DFT results

We ran HISS on tetragonal Sr2ScLaIr (P4/mmm, #123) and found that its volume is 38.2 Å³ per atom.
We ran Hartree-Fock on monoclinic TaNbAsP (Pc, #7) (biaxially strained by +1% in the (010) plane) and found that its volume is 17.5 Å³ per atom.
When SnSiGe2 (Fmm2) is calculated with DFT-r2SCAN, the volume is 26.3 Å³ per atom.
When TaRhPtCu (F-43m) is calculated with DFT-PBEsol, the volume is 14.5 Å³ per atom.
We ran HISS on Mg2Si (Fm-3m) and found that its volume is 21.1 Å³ per atom. Experimentally, it has a volume of 21.22 Å³/atom (diffraction).
When cubic RhPtAs (F-43m, #216) is calculated with PET-OMat-S (machine-learned potential), the volume is 16.6 Å³ per atom.
When hexagonal ordered Ta0.2Nb0.8N (P-6m2, #187) is calculated with mBEEF, the volume is 10.7 Å³ per atom.
We ran MS1 on triclinic Rb3LuBr4Cl2 (P-1, #2) and found that its volume is 39.0 Å³ per atom.
We ran LAK on hexagonal AuAl (P6_3/mmc, #194) and found that its volume is 18.9 Å³ per atom.
We ran PET-OMAD-S (machine-learned potential) on tetragonal Pd4Zn2CdSn (P4/mmm, #123) (remark: doubtful: it relaxed to a cell whose proportions differ from the given one's by over 8%) and found that its volume is 15.4 Å³ per atom.
We ran DFT-PBEsol on rutile-type WO2 (biaxially strained by +1% in the (100) plane) and found that its volume is 11.0 Å³ per atom. In experiments on unstrained WO2 (P21/c), the volume is 11.09 Å³/atom (diffraction).
We ran r²SCAN+SOC on tetragonal HgHf2Ti (P4/mmm, #123) and found that its volume is 20.2 Å³ per atom.
When rhombohedral Ba2SrB2O6 (R-3m, #166) is calculated with PET-OMAD-S (machine-learned potential), the volume is 14.7 Å³ per atom.
We ran r²SCAN+D3(BJ) on monoclinic BiSb3S4Te2 (Cm, #8) and found that its volume is 27.5 Å³ per atom.
When rhombohedral Pb2CdSnTe4 (R3m, #160) is calculated with DFT-r2SCAN, the volume is 32.4 Å³ per atom.
When tetragonal HfNb3P2 (I4mm, #107) is calculated with DFT-r2SCAN, the volume is 16.5 Å³ per atom.
We ran rVV10 on tetragonal O (P4_2/mnm, #136) (under 1.5 GPa) (remark: doubtful: two programs disagree under rVV10) and found that its volume is 14.5 Å³ per atom.
We ran Stillinger-Weber (force field) on trigonal ordered ZnS0.5Se0.5 (P3m1, #156) (ε_[0001] = +2.25%, uniaxial) and found that its volume is 21.6 Å³ per atom.
When tetragonal W3Ge (P4/mmm, #123) is calculated with optPBE-vdW, the volume is 15.9 Å³ per atom.
We ran DFT-r2SCAN on Ga3Al3P2Sb4 (P3m1) and found that its volume is 26.1 Å³ per atom.
We ran DFT-HSE06 on tetragonal CdAl2S4 (P-42m, #111) and found that its volume is 22.7 Å³ per atom. In the lab, CdAl2S4 (I-4) shows a volume of 22.82 Å³/atom (diffraction).
When TiSn (P63/mmc) is calculated with AM05, the volume is 21.3 Å³ per atom.
When GaAl3N3As (Cm) (at 4 GPa) is calculated with DFT-PBEsol, the volume is 13.0 Å³ per atom.
When Zr4W (I4/m) is calculated with r²SCAN+SOC, the volume is 21.6 Å³ per atom.